DFT results

Sn2ZrPtS4Se4, sheet by r2SCAN+rVV10 => ionization potential (IP) 6.29 eV
MoWGe2Si2 in No. 109 by DFT (PBEsol) => E_form -0.31 eV atom⁻¹
HfMoN2 in No. 187, (11-20) surface plane, 8.9 Å film by DFT (PBEsol) => surface formation energy 1.69 J/m²
InGaO3 in No. 148 by PBE+D3(BJ) (remark: doubtful: it includes the strain energy of another functional's geometry) => E_form -1.68 eV atom⁻¹
cubic TiC by DFT (PBEsol) => density of states within about 0.4 eV of the Fermi energy 0.161 states/eV per atom, Drude plasma energy ħω_p averaged over directions 3.565 eV, (ρλ)_avg over directions 23.93 10⁻¹⁶ Ω m²
SrNi2Ge2 in No. 139, (101) surface plane, 3.8 Å film by DFT (PBE) => E_vac − E_F 4.59 eV
zuktamrurite (FeP2), (010) surface plane, 8.5 Å film by PW91 (remark: doubtful) => calculated energy gap 0.00 eV; vs expt.: bulk FeP2 (C18, Pnnm): band gap = 0.4 eV
HfTi2VO8 in No. 8 by DFT (r2SCAN) => largest local spin magnetic moment μ_spin 0.995 Bohr magnetons, mixing enthalpy with respect to Cm Ti3VO8 and Cm Hf3VO8 10.65 meV/atom
Ir, (110) surface plane, 4.1 Å film by DFT (PBE) => average nearest-neighbor distance ⟨d_NN⟩ 2.574 angstrom, film thickness measured between the outermost atomic centers 2.519 angstrom, separation of the closest pair of atoms 2.519 angstrom
Ba2NbTiO6 in No. 123, neutral vacancy on the O sublattice (next to 1 Nb and 1 Ti), 30-atom cell by DFT (PBEsol) => density of states within about 0.4 eV of the Fermi energy 0.308 states/eV per atom
TaNbBi2 in No. 44, (010) surface plane, 7.8 Å film by DFT-LDA => E_vac − E_F 4.19 eV
TaVO5 in No. 31 by DFT (PBE) => cell volume per atom 13.2 A^3/atom; vs expt.: TaVO5 (Pnma): volume = 16.19 Å³/atom (diffraction)
Co3NiO6 in R3 by DFT (r2SCAN) => net magnetization 0.10 μ_B/atom
RhGe, (100) film, about 9 Å thick by DFT (PBE) => length of lattice vector a 3.345 angstrom, cell length b 6.496 angstrom, average nearest-neighbor distance ⟨d_NN⟩ 2.469 angstrom, geometric thickness (center to center of the outermost atoms) 7.576 angstrom
Si3Ge3N8 in No. 6 by PBE0@PBE => calculated width of the largest electronic gap close to E_F 5.302 eV, calculated energy separation between the highest filled and lowest empty states 5.302 eV
ScNbO4 in No. 31, (100) surface plane, 10.2 Å film by DFT (PBE) => electron affinity χ 4.31 eV
MoGeSi in I4mm, (110) surface, 11.5 Å film by BLYP => calculated energy gap 0.00 eV
Re2AlB2 in Cmmm by PET-MAD-S 1.6 (machine-learned potential) => E_form -0.31 eV atom⁻¹
Cs5Sr2BiSb2 in No. 107, (100) surface plane, 12.0 Å film by DFT (PBEsol) (remark: doubtful: it includes the strain energy of another functional's geometry) => surface formation energy 0.26 J/m²
Nb3CN2 in No. 71 by LDA (VWN) => calculated energy gap 0.00 eV
YTaO4 in No. 14, (010) surface plane, 9.9 Å film by revTPSS => electron affinity χ 3.63 eV
CrTaC2 in P-6 by revPBE => cell volume per atom 10.8 A^3/atom
Ge2SiN4 in No. 9, neutral vacancy on the N sublattice (site 4 of 4), 28-atom cell, from the pure elements by DFT (r2SCAN) => energy of formation 2.78 eV
MnFe2Co4Ni5 in No. 47, Cu replacing Co (next to 4 Fe and 8 Ni), 12.5% Cu by DFT (PBEsol) => length of lattice vector a 3.475 angstrom, cell length b 3.515 angstrom, unit cell dimension c 10.42 angstrom, average bond length at the dopant site (12 nearest neighbors) 2.479 angstrom, relative variation of the volume per atom 0.363 %